DFT results

- monoclinic SnGeO4 (space group P2_1/c, monoclinic): rigid-ion Morse (force field) volume 10.0 Å3/atom
- monoclinic TiTaSi4 (space group C2/m, monoclinic): DFT (PBEsol) volume 14.4 Å3/atom
- rock-salt PbTe (space group Fm-3m): DFT (PBE) volume 35.2 Å3/atom [observed: volume 33.73 Å³/atom (diffraction)]
- cubic CaZnMn4Se8 (space group F-43m, cubic): DFT (PBEsol) (remark: not the ground state) volume 22.4 Å3/atom
- triclinic In2GaAlSeS5 (space group P1, triclinic): PET-OMat-S (machine-learned potential) volume 21.1 Å3/atom
- tetragonal NaZnAs (space group P4/nmm, tetragonal): PET-OMAD-S+D3(BJ) (machine-learned potential) volume 18.8 Å3/atom
- monoclinic Rb6ClBr5 (space group C2/m, monoclinic): DFT (PBEsol) volume 33.1 Å3/atom
- YLuAl2O6 (space group R3): DFT (PBEsol) volume 11.1 Å3/atom
- trigonal Al2Ni (space group P-3m1, trigonal): DFT (PBEsol) volume 13.5 Å3/atom
- monoclinic SnGeSeTe (space group Cm, monoclinic): PET-OMat-S (machine-learned potential) volume 28.6 Å3/atom
- orthorhombic Al4NAs2Sb (space group Pmm2, orthorhombic): r2SCAN meta-GGA volume 20.2 Å3/atom
- rhombohedral GeSb2SeTe3 (space group R3m, rhombohedral): DFT-LDA volume 27.9 Å3/atom
- orthorhombic AlGa3P3As (space group Amm2, orthorhombic): DFT (PBEsol) volume 20.9 Å3/atom
- CdHgSeTe (space group R3m): DFT (PBE) volume 33.3 Å3/atom
- monoclinic In2GaAl3P6 (space group Cm, monoclinic): DFT (PBE) volume 22.6 Å3/atom
- BC8 Sn: MACE-MPA-0 (machine-learned potential) volume 32.7 Å3/atom [observed: Sn (I41/amd): volume 27.05 Å³/atom (diffraction)]
- O3-NaCoO2: DFT (PBEsol) volume 9.3 Å3/atom
- tetragonal NiRu (space group P4/mmm, tetragonal): DFT (PBEsol) volume 11.9 Å3/atom
- monoclinic NaSbO2 (space group C2/c, monoclinic): DFT (PBEsol) volume 15.1 Å3/atom
- orthorhombic PdNiGe (space group Pmn2_1, orthorhombic): DFT (PBEsol) volume 13.2 Å3/atom
- monoclinic TiNb2Al9 (space group C2/m, monoclinic): SevenNet-0 (machine-learned potential) volume 16.0 Å3/atom
- GeSi3 (space group Cm): DFT (PBEsol) volume 20.6 Å3/atom
- delta-HfN: WC volume 11.5 Å3/atom [observed: volume 11.53 Å³/atom (diffraction)]
- monoclinic Ga4TeSe3 (space group Cm, monoclinic): r²SCAN+D3(BJ) volume 26.0 Å3/atom